DFT results

* LaHg2 (P6/mmm): PBEsol density 11.81 g/cc, average nearest-neighbour interatomic distance 3.048 Å, length of lattice vector a 4.995 Å, lattice parameter c 3.514 Å, average Hg-site bond length (3 nearest neighbors) 2.884 Å; vs measured: a = 4.948, c = 3.633 Å (AlB2 type, structure type tentative, X-ray diffraction)
* WMo7N8 (Cm), (010) plane strained biaxially by +1.5%: r2SCAN density of states N(E) averaged over approximately EF ± 0.4 eV 0.375 states/eV per atom, strain-induced change in total energy 10.55 meV per atom, average in-plane stress (tensile positive) 11.01 GPa
* LaTaSe4 (Cmc21): PET-OMat-S (machine-learned potential) lowest q = 0 optical phonon frequency ν_opt (minus sign if imaginary) -75.82 cm⁻¹
* ZrVBi3Sb (Pnnm): PBE formation energy -0.07 eV per atom
* PbCd2S3 (Cmmm): SevenNet-l3i5 (machine-learned potential) (remark: without LO-TO splitting) highest-frequency Γ mode without LO–TO splitting 289 cm⁻¹
* Cu2SSe (P-6m2): PBE formation energy -0.04 eV per atom
* Li6TeO6 (lithium orthotellurate) (R-3): PBE (remark: without LO-TO splitting) highest-frequency Γ mode without LO–TO splitting 682 cm⁻¹
* EuPtSb (Pnma): PBE+U length of lattice vector a 7.701 Å, lattice parameter b 4.703 Å, lattice parameter c 8.041 Å; vs measured: a = 7.598, b = 4.654, c = 7.914 Å (powder X-ray diffraction, on the paper's own axes)
* Ge2SSe (R-3m): PBE modulus of rigidity (Hill average) 47.10 GPa, Young's modulus E in the Hill approximation 112.5 GPa, elastic tensor component C11 120.1 GPa, elastic tensor component C12 25.41 GPa, elastic tensor component C13 38.69 GPa, elastic tensor component C33 105.6 GPa
* theta-CuGa2, (001) plane strained biaxially by -2.25%: vdW-DF-cx (remark: without LO-TO splitting) highest-frequency Γ mode without LO–TO splitting 234 cm⁻¹
* W2TiMoSe8 (Pmm2): r2SCAN+D3(BJ) average volume per atom 20.8 A^3/atom
* In3GaAl2N6 (Cm), -2% [100] uniaxial strain: HSE06@PBE computed Eg 1.78 eV